Calculations on InAlAsSb in No. 160 (biaxially strained by -2.4% in the (0001) plane) with PET-OMAD-S (machine-learned potential) (remark: without LO-TO splitting) yield a highest zone-center phonon frequency of 347 cm-1. With GGA-PBE, we obtain for rocksalt hafnium monocarbide in No. 225 (biaxially strained by +3% in the (110) plane, cell otherwise fixed) (remark: without LO-TO splitting) a highest zone-center phonon frequency of 400 cm-1. With PET-OMat-S (machine-learned potential), we obtain for gallium(III) phosphide (GaP) (remark: without LO-TO splitting) a highest zone-center phonon frequency of 346 cm-1. Experimentally, it has a highest zone-centre phonon of 367 cm⁻¹ (zinc blende, Raman spectroscopy). Calculations on CuAu-ordered AlGaN₂ (biaxially strained by -1% in the (001) plane) with GGA-PBEsol (remark: without LO-TO splitting) yield a highest zone-center phonon frequency of 700 cm-1.